First-principles data

| Formula | Space group | System | Functional | Mean atomic volume [Å^3/atom] | measured |
|---|---|---|---|---|---|
| Cd5HgS3Te3 | Cm, #8 | under biaxial strain of +0.8% in the (001) plane | PBEsol | 29.5 | - |
| GaMnRhRu | R3m, #160 | - | SevenNet-l3i5 (machine-learned potential) | 13.8 | - |
| V3MoN2 | P3m1 | - | PET-MAD-S 1.6 (machine-learned potential) | 10.7 | - |
| Al2GaInSb4 | P222, #16 | - | PBEsol | 23.9 | - |
| CdHg3S2Te2 | R3m, #160 | - | PBEsol | 29.8 | - |
| CdCsPrSe3 | Cmcm, #63 | - | MACE-MPA-0 (machine-learned potential) | 34.6 | volume = 32.43 Å³/atom (153 K, diffraction) |
| AuAlSe2 | I-42d | - | LDA | 23.3 | - |
| Ca5Ni2S12Sr3 | R32, #155 | - | PBEsol | 21.2 | - |